Calculated properties

According to MACE-MPA-0 (machine-learned potential), GaSc2YN4 [C2/m] (under uniaxial strain of -1.2% in the [001] direction) has an energy relative to the unstrained structure of 1.480 meV per atom and a uniaxial stress σ (positive in tension) of -3.307 GPa. At the PBE+D3(BJ) level, ordered In0.5Ga0.5AlO3 [R3] (+1% (0001) biaxial strain, out-of-plane dimension fixed) shows a theoretical electronic band gap of 2.69 eV. At the AM05 level, MnCdO2 [R-3m] (+2.4% (0001) biaxial strain, out-of-plane dimension fixed) shows a Fermi velocity averaged over the Fermi surface of 2.413 10⁵ m/s and a maximum atom-resolved spin moment of 4.164 Bohr magnetons. According to GGA-PBEsol, Pd3Co5 [C2/m] (ε = -4.5% along [010], all other strain components zero) has an electronic DOS in a window of about ±0.2 eV centered on the Fermi energy of 0.979 states/eV per atom, a DOS spin polarization near EF of -71.19 %, a maximum atom-resolved spin moment of 1.814 Bohr magnetons and a uniaxial stress σ (positive in tension) of -22.07 GPa. According to GGA-PBEsol, Ti3NbO8 [C2/m] (+2.4% equibiaxial strain in (001)) has an atomic volume of 10.9 Å³ per atom. At the GGA-PBE level, ordered AgTa0.5Nb0.5O3 [R3] (+4.5% equibiaxial strain in (0001)) shows an atomic volume of 13.2 Å³ per atom. At the DFT-LDA level, fluorite-type lanthanum dihydride shows an atomic volume of 14.3 Å³ per atom. As measured, it has a volume of 15.09 Å³/atom (diffraction). At the PET-OMAD-S (machine-learned potential) level, PbZnSe2 [R-3m] shows a bulk modulus B of 62 GPa. At the r²SCAN level, ZnSnO2 [C2/m] shows an average Sn-site bond length (6 nearest neighbors) of 2.579 Å. According to GGA-PBEsol, MnCuO2 [C2/m] (ε = +1.5% along [010], all other strain components zero) has a maximum atom-resolved spin moment of 3.231 Bohr magnetons and an energy relative to the unstrained structure of 1.404 meV per atom. When MnCuO2 (C2/m) is measured, the ordered moment is 3.03 μB (for Mn, roughly, at 4 K, by neutron diffraction, on a powder). According to DFT-LDA, B2 YZn [Pm-3m] (remark: without LO-TO splitting) has an ω_max(Γ) of 147 cm^-1. According to GGA-PBE, Pb3Sn [P-4m2] has an atomic volume of 42.1 Å³ per atom. At the GGA-PBEsol level, Al2InSc3N6 [Cm] (+1.5% equibiaxial strain in (001)) shows a theoretical electronic band gap of 1.14 eV. According to DFT-LDA, ordered AlP0.5As0.5 [R3m] (-1% equibiaxial strain in (0001)) has a directional harmonic mean hole mass ⟨1/mh*⟩⁻¹ of 0.296 m_e. According to PET-MAD-S 1.6 (machine-learned potential), VTiSiN [R3m] (at 1.5 GPa) has an atomic volume of 11.7 Å³ per atom. According to DFT-LDA, w-boron nitride [P6_3mc] (-0.75% equibiaxial strain in (0001)) has a directional harmonic mean hole mass ⟨1/mh*⟩⁻¹ of 0.699 m_e. At the MACE-MPA-0 (machine-learned potential) level, TaAlPb2O6 [Fm-3m] shows an isotropic shear modulus μ (Hill approximation) of 80.40 GPa, an aggregate Young's modulus Y (VRH) of 207.7 GPa, an elastic tensor component C11 of 243.5 GPa, an elastic tensor component C12 of 127.7 GPa, an elastic tensor component C44 of 100.2 GPa and a Poisson's ratio from the Hill-averaged bulk and shear moduli of 0.292. At the GGA-PBE level, Zn2K [Fd-3m] shows a heat of formation of 0.11 eV per atom. At the PBE+D3(BJ) level, 1T-titanium diselenide [P-3m1] (-0.5% equibiaxial strain in (0001)) shows a unit-cell parameter a of 3.464 Å, a c lattice constant of 5.873 Å, a crystal density of 5.599 g cm⁻³, an average nearest-neighbour interatomic distance of 2.538 Å, a d_min(Ti–first shell) of 2.538 Å and a longest Ti bond length in the first coordination shell of 2.538 Å. In the lab, unstrained TiSe2 (CdI2 type, P-3m1) shows a = 3.541, c = 5.986 Å. In the lab, unstrained TiSe2 (hexagonal, P-3m1) shows a density of 5.26 g/cm³. According to r²SCAN, Pb2Si3 [C2/m] has an atomic volume of 27.0 Å³ per atom. According to WC, AlMn2Nb [Fm-3m] (lattice fixed to that of VMn2Al) has an electronic DOS in a window of about ±0.2 eV centered on the Fermi energy of 0.768 states/eV per atom, a Fermi velocity averaged over the Fermi surface of 2.662 10⁵ m/s, a DOS spin polarization near EF of -71.78 % and a maximum atom-resolved spin moment of 1.022 Bohr magnetons. According to GGA-PBEsol, NiVSi [F-43m] has an electronic DOS in a window of about ±0.2 eV centered on the Fermi energy of 1.320 states/eV per atom, a Fermi velocity averaged over the Fermi surface of 1.517 10⁵ m/s, a DOS spin polarization near EF of 73.70 % and a maximum atom-resolved spin moment of 0.641 Bohr magnetons. According to r2SCAN+D3(BJ), NbW3S4Te4 [P3m1] has a heat of formation of -0.56 eV per atom. At the GGA-PBE level, NaSb [P4/mmm] (lattice fixed to that of NaBi) shows a lowest zone-center optical phonon frequency (negative if imaginary) of 87.60 cm^-1.